Ba2SrHf2TiO9 in Cmmm, no. 65
functional: HSEsol
remark: doubtful: it includes the strain energy of another functional's geometry
energy of mixing from Ba2SrTi3O9 and Ba2SrHf3O9 in the Cmmm structure: 4.770 meV/atom

ordered ZnS0.8Se0.2 in Cm, no. 8, neutral V_Zn (site 5 of 5), 30-atom cell
functional: PBEsol
mean outward shift of the defect site's first shell of neighbours: -0.053 Å
largest shift of a host atom: 0.118 Å

AuCuSn2 intermetallic in P-3m1, no. 164, (10-10) surface, 11.0 Å film
functional: PBEsol
work function: 4.41 eV

magnesium cadmium zinc oxide (MgCdZn2O4) in Amm2, no. 38
functional: r2SCAN
electron effective mass: 0.23 electron masses

YSc2N3 in P-3m1
functional: PET-OMat-S (machine-learned potential)
volume: 12.6 Å³ per atom

CsCl-type RbI, Se_I, 1 in 16
functional: MACE-MPA-0+D3(BJ) (machine-learned potential)
substitution energy: 2.18 eV

beta-PbO in Pbcm
functional: PBE+D3(BJ)
volume: 19.4 Å³ per atom
experiment: volume = 19.22 Å³/atom (diffraction)

Hf4SnGeSi2O16 in P-4m2, no. 115
functional: PBE
remark: doubtful: it includes the strain energy of another functional's geometry
formation energy: -2.81 eV per atom

ordered Hf0.75Ti0.25S2 in P-3m1, no. 164
functional: PBE+D3(BJ)
lattice constant a: 7.092 Å
lattice constant c: 5.695 Å
density: 5.623 g/cm³
mean distance to the nearest neighbour: 2.480 Å
mean spacing of the layers: 5.695 Å

hafnium zirconium tin selenide (HfZrSnSe6) in P312, no. 149, free-standing 2D crystal, 1 layer
functional: PET-OMat-S+D3(BJ) (machine-learned potential)
cleavage energy: 0.39 J/m²

Hf3SeS5 in P31m, no. 157, free-standing 2D crystal, 1 layer
functional: LDA
remark: doubtful: it includes the strain energy of another functional's geometry
formation energy: -1.58 eV per atom

indium gallium aluminum nitride (InGa2Al2N5) in Cm, no. 8, C_N (site 5 of 5), 10% C
functional: PBE+D3(BJ)
calculated widest gap near the Fermi level: 1.431 eV
calculated gap between filled and empty levels: 0.000 eV